DFT results

* K5Mo4AsO16 (#2), start: r²SCAN: GW (G₀W₀@r2SCAN) computed band gap 5.77 eV
* NaTi2Cl6 (#12): r2SCAN+U volumetric mass density 2.55 g/cc, E_compound − E_competing phases -12 meV atom⁻¹
* carbon dioxide (#205): r2SCAN+rVV10 bulk modulus B 13 GPa; vs observed: bulk modulus 6.1 GPa (I)
* Sr3Ge2 (#127): DFT (r2SCAN) (remark: the magnetic order is undecided) magnetic moment per atom 0.05 μ_B/atom
* Ta5Zn (#123): DFT (r2SCAN) computed band gap 0.00 eV
* TbNiB (#129), interstitial H (H_{i}): DFT (r2SCAN) (remark: in a cell of 12 atoms) E_b of one added H atom 0.89 eV, ΔV on adding one H atom -2.5 Å3
* Ba3Pb2(BO3)3Br (C2221): r2SCAN+rVV10 bulk modulus B 58 GPa
* ordered CsSr0.5Ca0.5Br3 (#14): DFT (r2SCAN) average volume per atom 39.0 Å³/atom
* Sr3PtSe2 (#63): r2SCAN+rVV10 average volume per atom 29.1 Å³/atom
* rutile hafnium(IV) oxide: r2SCAN+rVV10 magnetic moment per atom 0.00 μ_B/atom
* Ba6Mg11F34 (#2): DFT (r2SCAN) average volume per atom 13.2 Å³/atom; vs observed: volume 13.25 Å³/atom (diffraction)
* Li2Mg2Nb5Ir5Zn4Ga2 (#44): DFT (r2SCAN) bulk modulus B 180 GPa